compound & space group & system & theory & remark & result & expt. \\
\hline
Pb$_{6}$S$_{2}$SeTe$_{3}$ & Pmmm & - & r2SCAN meta-GGA & - & E$_{f}$ -0.53 eV per atom & - \\
CuAgZnSiSe$_{2}$Te$_{2}$ & C2 & - & DFT (PBEsol) & - & E$_{f}$ -0.21 eV per atom & - \\
ordered Ga$_{0.25}$In$_{0.25}$Al$_{0.5}$N & C2/m, monoclinic & - & DD-r2SCANH & - & calculated bandgap energy 3.76 eV & - \\
Sc$_{3}$Ni$_{2}$Cu & P$\bar{3}$m1 & -2.4% biaxial strain parallel to (0001) & r2SCAN meta-GGA & - & perpendicular strain ε$_{⊥}$ along the (0001) normal 2.352 % & - \\
Zr$_{2}$VN$_{3}$ & Immm & - & DFT-LDA & - & total magnetic moment per atom 0.00 μ_B/atom & - \\
Mn$_{2}$Ga$_{2}$Se$_{5}$ & P$\bar{3}$m1 & - & r2SCAN+rVV10 & not the ground state & C33 57.29 GPa; C44 14.25 GPa; largest on-site spin moment 4.523 μ_B; local orbital moment on the most magnetic species 0.008 μ_B; isotropic Poisson ratio (VRH) 0.277 & - \\
MnCu$_{14}$Ge & P4/mmm & - & DFT-LDA & doubtful: it includes the strain energy of another functional's geometry & E$_{f}$ 0.08 eV per atom & - \\
ordered Sn$_{0.6}$Ge$_{0.4}$ & Cm & - & HSE06 hybrid DFT & - & DOS near E$_{F}$ (about ±0.2 eV) 0.366 states/eV per atom & - \\
Ta2Se5 & Pmmn & -1% biaxial strain in the (001) plane & rVV10 & - & directionally averaged hole effective mass (harmonic mean) 0.616 m_e; energy relative to the unstrained structure 1.112 meV/atom; direction-averaged in-plane stress σ$_{ip}$ (positive for tension) -0.567 GPa & - \\
PtCu$_{6}$ & R$\bar{3}$ & constrained to the NiCu$_{6}$ lattice & EAM (force field) & - & C44 48.14 GPa; isotropic Poisson ratio (VRH) 0.325; polycrystalline longitudinal sound velocity 4.291 km s⁻¹; aggregate shear-wave velocity V$_{S}$ 2.186 km s⁻¹; θ$_{D}$ from the mean sound velocity 321.2 K & - \\
Y$_{2}$AlSi & Amm2 & - & HSE06 hybrid DFT & - & DOS near E$_{F}$ (about ±0.2 eV) 0.501 states/eV per atom; average band velocity magnitude at E$_{F}$ 4.480 10⁵ m/s & - \\
U3O8 & Cmmm & - & CHGNet 0.3.0 (machine-learned potential) & - & volume 15.4 Å³ per atom & U3O8 (C222): volume 15.08 Å³/atom (diffraction) \\